DFT results

Task: estimate the Stillinger-Weber (force field) result for Cd7S4TeSe2 in Cm.
Answer: atomic volume 27 Å³ per atom

Task: estimate the HSE06 result for ordered Mg0.4Cd0.6S in Imm2 ((100) plane strained biaxially by -1%).
Answer: computed direct gap E_g,dir 2.859 eV

Q: What does PBEsol give for Ca2HgCuP2 in P-6m2?
A: The atomic volume is 20 Å³ per atom.

Q: What does r2SCAN+D3(BJ) give for I8BrCl3 in P1 ((100) plane strained biaxially by -0.75%)?
A: The E(ε) − E(0) is 0.221 meV per atom and the mean in-plane stress (negative in compression) is -0.119 GPa.

Q: What does r2SCAN give for Al3InPAs3 in Cm?
A: The atomic volume is 19 Å³ per atom.

Task: estimate the PBEsol result for TlCdInBr6 in P312.
Answer: stiffness matrix element C33 15.87 GPa, stiffness matrix element C44 7.76 GPa, Poisson's ratio from the Hill-averaged bulk and shear moduli 0.340, longitudinal acoustic velocity (polycrystalline average) 2.295 km s⁻¹, isotropic aggregate V_S 1.130 km s⁻¹ and θ_D from elastic constants 117.0 K

Task: estimate the HSE06+D3 result for SiH3I in Pmn2_1 (external pressure of 4.5 GPa).
Answer: longest H–X distance (X = first-shell neighbor) 1.472 Å and relative volume change -33.31 %

Task: estimate the LAK result for Ba2MgO2I2 in I4/mmm.
Answer: formation energy from the elements -2.5 eV/atom

Q: What does rSCAN give for Cs2Cd2SSe2 in C2/m (+1% biaxial strain in the (100) plane)?
A: The computed band gap E_g is 1.8 eV.

Task: estimate the MACE-MPA-0 (machine-learned potential) result for SnHg4Se4Te in I-4m2.
Answer: atomic volume 34 Å³ per atom

Q: What does r2SCAN+D3(BJ) give for Ge3N4 in I-43d?
A: The computed band gap E_g is 2.5 eV.

Measurements on Ag2HgSnSe4 (Pmn21) find a volume of 27.13 Å³/atom (diffraction).
Task: estimate the rev-vdW-DF2 result for Ag2HgSnSe4 in I-42m.
Answer: atomic volume 29 Å³ per atom

Task: estimate the PBEsol result for AgHg2InSeS3 in Cm.
Answer: modulus of rigidity (Hill average) 15.47 GPa, Young's modulus (Voigt–Reuss–Hill average) 42.63 GPa, maximum zone-centre vibrational frequency of the computational cell 294.7 cm^-1, mixing energy relative to AgHg2InS4 and AgHg2InSe4 in the I-42m structure 1.907 meV per atom, Poisson's ratio from the Hill-averaged bulk and shear moduli 0.378 and longitudinal acoustic velocity (polycrystalline average) 3.474 km s⁻¹

Q: What does HISS give for CdGa4Bi4Se in R3m (using the CdGa4Sb4Se cell parameters)?
A: The computed band gap E_g is 0.0 eV.

Task: estimate the r2SCAN result for Sr2LuAgF8 in I4/mmm.
Answer: formation energy from the elements -3.8 eV/atom

Task: estimate the HSE06 result for CuPtAg4 in C2/m.
Answer: softest optical mode frequency at q = 0 (negative if unstable) 63.79 cm^-1